First-principles data

Crystal  Symmetry  Case  Functional  Remark  Result  lab value
Ba1 Cu1 Fe1 Lu1 O5  No. 99  +1.5% uniaxial strain along [110], other dimensions held  MS-PBEl  not the ground state  mean density of states in a window of roughly ±0.2 eV centred on EF 0.123 states/eV per atom; DOS spin polarization near EF 19.99 %; largest single-site spin moment (m_max) 3.969 μB  -
O1 Zr3  No. 167  +2.25% uniaxial strain along [11-20], other dimensions held  DFT (r2SCAN)  -  mean density of states in a window of roughly ±0.2 eV centred on EF 0.397 states/eV per atom; strain energy Es 5.944 meV/atom; applied uniaxial stress (σ > 0 for tension) 4.596 GPa  -
Mg1 Ni2 Sc3  No. 123  -  PET-OMat-S (machine-learned potential)  -  formation energy per atom -0.36 eV atom⁻¹  -
AlSbO₄ (aluminum antimonate)  No. 63  -  DFT (r2SCAN)  -  volume 11.5 A^3/atom  -
Fe2 Ni1 W1  No. 123  -1.6% biaxial strain in the (001) plane  DFT-LDA  -  magnetic moment per atom 0.00 μB/atom  -
Au1 Pt9 Sn2  No. 123  +3% biaxial strain in the (001) plane  DFT (PBEsol)  -  mean density of states in a window of roughly ±0.4 eV centred on EF 0.824 states/eV per atom; half-trace of the in-plane stress tensor (compression negative) 4.521 GPa  -
L21 TiCo₂Al  -  -  EAM (force field)  -  volume 13.8 A^3/atom  -
Al12 Nb2 Ta1  No. 8  -  DFT (PBEsol)  -  mean density of states in a window of roughly ±0.4 eV centred on EF 0.425 states/eV per atom  -
Au2 Ge1 Se3  No. 36  -0.75% biaxial strain in the (100) plane  r2SCAN+D3(BJ)  -  longest Au–X distance (X = first-shell neighbor) 2.441 angstrom; out-of-plane strain ε⊥ for the (100) orientation 1.338 %  -
Cu1 Mn7 O8  No. 123  -  MACE-MPA-0 (machine-learned potential)  not the ground state  elastic stiffness c44 71.35 GPa; Poisson's ratio from the Hill-averaged bulk and shear moduli 0.374; longitudinal acoustic velocity (polycrystalline average) 6.272 km/s; vt (polycrystal) 2.812 km/s; Debye temperature from elastic constants 419.0 K  -
Ag4 Ge2 Hg1 O7  No. 9  -  GW (G0W0@r2SCAN)  -  computed min. direct gap 1.054 eV  -
Au1 Ga1 S2  No. 122  -  TASK  -  effective mass of electrons 0.14 m₀  -
ZnRhTe  F-43m  -2.4% biaxial strain in the (110) plane  vdW-DF2  -  volume 21.9 A^3/atom  -
Cu3 W1  No. 71  -  DFT (PBEsol)  -  computed energy gap 0.00 eV  -
CuPS3  P42/mnm  at 2 GPa  GAM  -  computed min. direct gap 1.617 eV  CuPS3 (P42/mnm) at ambient pressure: band gap = 2.2 eV (298 K, UV-vis diffuse reflectance)
anti-CdCl2-type diyttrium carbide  -  +3.38% shear strain between [11-20] and [0001]  DFT (r2SCAN)  -  mean distance to the closest neighbouring atom 2.482 angstrom; smallest first-neighbour distance of carbon 2.482 angstrom; longest C–X distance (X = first-shell neighbor) 2.492 angstrom  -
ilmenite-type lithium niobate  -  +2.25% uniaxial strain along [1-100]  DFT (PBEsol)  doubtful  reciprocal of the direction-averaged inverse hole effective mass 1.760 m₀  -
Ba2 Bi1 O9 Sc1 Sn2  No. 65  -  DFT (PBEsol)  -  volume 13.7 A^3/atom  -
Co1 Ge2 Ir3  No. 187  at 6 GPa  PBEsol+DMFT  -  largest long-lived d-shell local moment in the paramagnetic state 0.229 μB; instantaneous d-shell moment (maximum over sites) 1.426 μB; quasiparticle mass enhancement 1.205  -
Ag1 Au1 Cs2 Te2  No. 187  -  DFT (PBEsol)  -  B0 29 GPa  -
Cu4P2BrCl  I-4  -  vdW-DF2  -  computed energy gap 0.00 eV  -
Br3 Cs2 I1 Mg1  No. 71  at 1.5 GPa  DFT (r2SCAN)  -  median optical transition energy E_med 8.867 eV  -
Cr3 Ge2 Mn3  No. 155  -  MACE-MPA-0 (machine-learned potential)  -  volume 12.4 A^3/atom  -
perovskite yttrium chromite  -  +1.6% uniaxial strain along [100]  DFT (r2SCAN)  not the ground state  reciprocal of the direction-averaged inverse hole effective mass 2.695 m₀; largest single-site spin moment (m_max) 2.827 μB; strain energy Es 2.044 meV/atom; applied uniaxial stress (σ > 0 for tension) 3.932 GPa  YCrO3 (Pnma): ordered moment = 2.45 μB (for Cr, at 12 K, by neutron diffraction, on a powder)